Computed values

| compound | space group | case | method | result | experiment |
|---|---|---|---|---|---|
| GeFe2O4 | Fd-3m | - | PBEsol | density of states within about 0.4 eV of the Fermi energy 0.451 states/eV per atom; spin polarisation near the Fermi level -98.67 %; largest single-site spin moment (m_max) 3.396 μ_B | ordered moment 3 μB (for Fe, give or take 0.1, in a non-coplanar order with six propagation vectors, by neutron diffraction, on a single crystal) |
| rhombohedral Ta2MoCo9 | R3m, #160 | +1.6% (0001) biaxial strain | PBE | density of states within about 0.4 eV of the Fermi energy 0.985 states/eV per atom | - |
| Ge8Si7C | Cm | at 6 GPa | LDA | density of states within about 0.4 eV of the Fermi energy 0.081 states/eV per atom | - |
| monoclinic TiWTaC3 | C2/m, #12 | - | PW91 | density of states within about 0.4 eV of the Fermi energy 0.356 states/eV per atom | - |
| hexagonal Mg2Ni | P6_222, #180 | - | TPSS | density of states within about 0.4 eV of the Fermi energy 0.503 states/eV per atom | - |
| orthorhombic Ru11Pt | Pmm2, #25 | - | r²SCAN | density of states within about 0.4 eV of the Fermi energy 0.840 states/eV per atom | - |
| trigonal Hf8Al2C3N3 | P3m1, #156 | - | LDA | density of states within about 0.4 eV of the Fermi energy 0.325 states/eV per atom | - |
| trigonal TaSiC2 | P3m1, #156 | - | LDA | density of states within about 0.4 eV of the Fermi energy 0.305 states/eV per atom | - |
| B2 MgAg | - | using the MgMn cell parameters | LAK | density of states within about 0.4 eV of the Fermi energy 0.272 states/eV per atom | - |
| CoNiSi4 | C2/m | - | PBEsol | density of states within about 0.4 eV of the Fermi energy 0.181 states/eV per atom | - |
| hexagonal LuLaIr6B4 | P6/mmm, #191 | - | PBEsol | density of states within about 0.4 eV of the Fermi energy 0.354 states/eV per atom | - |
| hexagonal SrHfZn6Ge3 | P-6, #174 | - | PBE | density of states within about 0.4 eV of the Fermi energy 0.264 states/eV per atom | - |